crystal  space group  case  experiment  functional  remark  result
Nb2Ge  P-3m1, No. 164  -  -  DFT-LDA  -  DOS near EF (about ±0.2 eV) 0.570 states/eV per atom; average vF 5.145 10⁵ m/s
TaMoC2  P4/mmm, No. 123  -  -  optB86b-vdW  -  DOS near EF (about ±0.2 eV) 0.469 states/eV per atom; average vF 6.755 10⁵ m/s
Li2PdH2  I4/mmm, No. 139  -  -  WC  -  DOS near EF (about ±0.2 eV) 0.090 states/eV per atom
VGe2Sb  R3m, No. 160  +2.4% (0001) biaxial strain  -  DFT (PBEsol)  -  DOS near EF (about ±0.2 eV) 0.784 states/eV per atom; average vF 2.400 10⁵ m/s; E_strain 7.898 meV/atom; average in-plane stress (tensile positive) 2.715 GPa
Si2CGe  R3m, No. 160  -  -  DFT (PBEsol)  -  DOS near EF (about ±0.2 eV) 0.219 states/eV per atom
Bi3AlN4  P-43m, No. 215  at the lattice parameters of Y3AlN4  -  DFT (PBEsol)  -  DOS near EF (about ±0.2 eV) 0.426 states/eV per atom
ZrTi2N3  I4/mmm, No. 139  (001)-plane biaxial strain: +2%, cell clamped out of plane  -  r2SCAN meta-GGA  -  DOS near EF (about ±0.2 eV) 0.402 states/eV per atom; E_strain 17.29 meV/atom; average in-plane stress (tensile positive) 12.42 GPa
NiZnSn2  P-3m1, No. 164  -1.5% (11-20) biaxial strain  -  MS2  -  DOS near EF (about ±0.2 eV) 0.362 states/eV per atom; average vF 9.317 10⁵ m/s
NbWMo5  Fmm2, No. 42  +1.6% uniaxial deformation along [001], cell otherwise fixed  -  DFT (PBE)  -  DOS near EF (about ±0.2 eV) 0.527 states/eV per atom
Ni6GaSi  P4/mmm, No. 123  under uniaxial strain of -1% in the [110] direction  -  WC  -  DOS near EF (about ±0.2 eV) 0.920 states/eV per atom
NiS  P6_3/mmc, No. 194  at the lattice parameters of NiSe  unstrained NiS (P63/mmc): ordered moment 1.45 μB (powder, for Ni, 4.2 K, neutron diffraction)  DFT (PBEsol)  -  DOS near EF (about ±0.2 eV) 0.842 states/eV per atom; average vF 3.197 10⁵ m/s; highest spin moment of any atom 0.000 μ_B
NbN  Fm-3m  at 5 GPa  -  DFT (PBE)  doubtful  DOS near EF (about ±0.2 eV) 0.446 states/eV per atom
Mo2Pt2Cu  I4mm  -  -  DFT (PBE)  -  DOS near EF (about ±0.2 eV) 0.596 states/eV per atom
Sn2GeSi  R3m, No. 160  -  -  DFT-LDA  -  DOS near EF (about ±0.2 eV) 0.185 states/eV per atom; average vF 5.074 10⁵ m/s
Ru2GeSi  Pmc21  on the lattice of Ni2GeSi  -  r2SCAN meta-GGA  -  DOS near EF (about ±0.2 eV) 0.659 states/eV per atom
Fe3Co2Ni  P4/mmm  -  -  DFT (PBEsol)  -  DOS near EF (about ±0.2 eV) 1.064 states/eV per atom; spin polarisation near the Fermi level -70.47 %; highest spin moment of any atom 2.775 μ_B
Y2PdInPb4  P4/mmm, No. 123  -  -  LAK  -  DOS near EF (about ±0.2 eV) 0.460 states/eV per atom
Cu2NiSn  Amm2, No. 38  -  -  r2SCAN meta-GGA  -  DOS near EF (about ±0.2 eV) 0.409 states/eV per atom
MgAuF3  Pm-3m  -  -  DFT (PBEsol)  -  DOS near EF (about ±0.2 eV) 0.710 states/eV per atom
CoNiAl2  P4/mmm, No. 123  -  -  PW91  -  DOS near EF (about ±0.2 eV) 0.461 states/eV per atom; average vF 4.899 10⁵ m/s; spin polarisation near the Fermi level 19.92 %; highest spin moment of any atom 0.527 μ_B
FeCo3PtNi3  P4mm  -  -  PW91  -  DOS near EF (about ±0.2 eV) 1.035 states/eV per atom; spin polarisation near the Fermi level -65.03 %; highest spin moment of any atom 2.756 μ_B
tetragonal LaC2  I4/mmm  -0.8% uniaxial strain along [001]  -  DFT (PBEsol)  -  DOS near EF (about ±0.2 eV) 0.327 states/eV per atom; average vF 7.539 10⁵ m/s; E_strain 1.429 meV/atom; uniaxial normal stress (compression negative) -3.116 GPa
NaIrSi3  I4mm  -  -  DFT (PBE)  -  DOS near EF (about ±0.2 eV) 0.362 states/eV per atom
Ni5Mg4Ga  P4/m  -  -  DFT (PBE)  -  DOS near EF (about ±0.2 eV) 0.604 states/eV per atom